Computed values

Calculations on cryolite-type sodium hexafluoroscandate (-1% biaxial strain in the (001) plane) with PET-OMat-S (machine-learned potential) yield a volume of 14 Å^3/atom. In experiments on unstrained Na3ScF6 (P21/c), the volume is 13.20 Å³/atom (diffraction).

Calculations on SnSiO$_{4}$ [F-43m] with PBEsol yield a G$_{H}$ of 22.01 GPa, an E$_{VRH}$ of 61.91 GPa, an elastic modulus C$_{11}$ of 124.5 GPa, an elastic modulus C$_{12}$ of 102.5 GPa and an elastic modulus C$_{44}$ of 34.97 GPa.

Calculations on CrRh$_{2}$O$_{4}$ [Fd-3m] with PBEsol (remark: doubtful) yield a calculated band gap of 0.0 eV.

With r2SCAN, we obtain for NaMnFeF6 [P321] a largest atomic spin magnetic moment of 4.580 Bohr magnetons. When it is measured, the ordered moment is 4.7 μB (for Mn, 2 K, neutron powder diffraction).